Calculated properties

ordered Ba<sub>0.25</sub>Ca<sub>0.75</sub>O in Cmmm, at 3 GPa
functional: PBEsol+D3
calculated band gap: 2.6 eV

C<sub>14</sub>H<sub>12</sub>N<sub>2</sub>S<sub>4</sub> in P-1, at 8 GPa
functional: r²SCAN+D3(BJ)
lowest Γ-point phonon frequency excluding acoustic modes (imaginary reported as negative): 82.36 cm^-1

Ni<sub>4</sub>Ta<sub>3</sub> in I4/mmm, +1% uniaxial strain along [100]
functional: r²SCAN
cell length c: 19.37 angstrom
mass per unit volume: 13.43 g/cm3
mean nearest-neighbour distance: 2.580 angstrom
d<sub>min</sub>(Ta–first shell): 2.579 angstrom
d<sub>max</sub> from Ta to its first coordination shell: 3.176 angstrom
avg. transverse strain ε<sub>T</sub>: -0.381 %

Mg2Zn2S3Te in Pmmm
functional: PET-OMat-S (machine-learned potential)
V/N: 19 Å³ per atom

Sc<sub>2</sub>PBi in P6<sub>3</sub>/mmc
functional: LDA
V/N: 21 Å³ per atom

BiCa<sub>2</sub>SbO<sub>6</sub> in C2/m, on the lattice of Ba2BiSbO6
functional: PBEsol
electron band mass: 0.56 m_0

Ag<sub>3</sub>P<sub>11</sub> in Cm, -4.5% biaxial strain in the (001) plane
functional: mTASK
electron band mass: 0.47 m_0

Pd<sub>2</sub>AsTe in P-6m2
functional: WC
DOS within ~0.2 eV of E<sub>F</sub>: 0.532 states/eV per atom
average Fermi velocity: 5.841 10⁵ m/s

Al<sub>3</sub>Ni<sub>4</sub>W in I4/mmm, -2% uniaxial strain along [001]
functional: r²SCAN+rVV10
DOS within ~0.2 eV of E<sub>F</sub>: 0.460 states/eV per atom
energy difference ΔE with respect to the unstrained lattice: 2.300 meV/atom
uniaxial stress σ (positive in tension): -3.401 GPa

In<sub>2</sub>Ge<sub>2</sub>O<sub>5</sub> in P-3m1
functional: evGW@r²SCAN
calculated band gap: 0.9 eV

Al<sub>4</sub>Ag in R-3m
functional: EAM (force field)
V/N: 17 Å³ per atom

Ti2Ta5 in R-3m
functional: MACE-MPA-0 (machine-learned potential)
bulk modulus B<sub>0</sub>: 155 GPa

Tl<sub>3</sub>AsSe<sub>3</sub> in R3m, +2.25% uniaxial strain along [1-100]
functional: TPSS
energy difference ΔE with respect to the unstrained lattice: 0.412 meV/atom
uniaxial stress σ (positive in tension): 0.264 GPa

Ag2InGaGeO6 in C2
functional: LAK
absorption edge at α = 10 μm⁻¹: 4.106 eV
R(589 nm): 11.88 %
real refractive index (589 nm): 2.052
Im(ñ) at 589 nm: 0.002
real refractive index (193 nm): 1.681
Im(ñ) at 193 nm: 0.890

Mn3FePt4 in P4/mmm
functional: r²SCAN
remark: not the ground state
polycrystalline transverse sound velocity: 2.381 km/s
Debye temperature (elastic): 323.5 K

Bi<sub>3</sub>SbSe<sub>2</sub>Te<sub>4</sub> in Pm, +1% biaxial strain in the (010) plane
functional: HSE06+D3
calculated band gap: 0.7 eV

USbSe in P4/nmm
functional: TASK
DOS within ~0.2 eV of E<sub>F</sub>: 0.745 states/eV per atom
spin polarization near E<sub>F</sub>: 77.33 %
highest spin magnetic moment among all atomic sites: 2.692 μB
experiment: ordered moment = 1.5 μB (ZrSiS type, for U)

Ru<sub>2</sub>IrSc in P4/mmm
functional: r²SCAN
mass per unit volume: 12.24 g/cm3
mean nearest-neighbour distance: 2.744 angstrom
a-axis lattice constant: 3.880 angstrom
cell length c: 3.959 angstrom
avg. NN distance at the Ru site (12 neighbors): 2.762 angstrom

C34H22S4 in C2/m, at 1 GPa
functional: rVV10
V/N: 10 Å³ per atom
experiment: C34H22S4 (C2/m) at ambient pressure: volume = 11.16 Å³/atom (150 K, diffraction)

Bi<sub>2</sub>InAu<sub>2</sub> in P2<sub>1</sub>/m, +0.8% biaxial strain in the (100) plane
functional: PBEsol
remark: doubtful
DOS within ~0.2 eV of E<sub>F</sub>: 0.365 states/eV per atom

Bi<sub>2</sub>Sc<sub>2</sub>Tl<sub>2</sub>S in I4/mmm
functional: rVV10
E<sub>form</sub>: -0.7 eV/atom

ZrAl3-type InPd<sub>3</sub> in I4/mmm, +1% biaxial strain in the (001) plane, other dimensions held
functional: vdW-DF2
calculated band gap: 0.0 eV

TiSrO<sub>3</sub> in P4mm
functional: LDA
electron band mass: 0.53 m_0
experiment: TiSrO3 (phase not stated): electron mass = 4.9 m_e (5.3e+20 carriers per cm³, 4.2 K, density-of-states, all ellipsoids, n-type hydrogen-reduced, magnetic susceptibility)

MgHg2Hf3Ti3Ag3 in Cmm2, +1% uniaxial strain along [010], other dimensions held
functional: r²SCAN+SOC
calculated band gap: 0.0 eV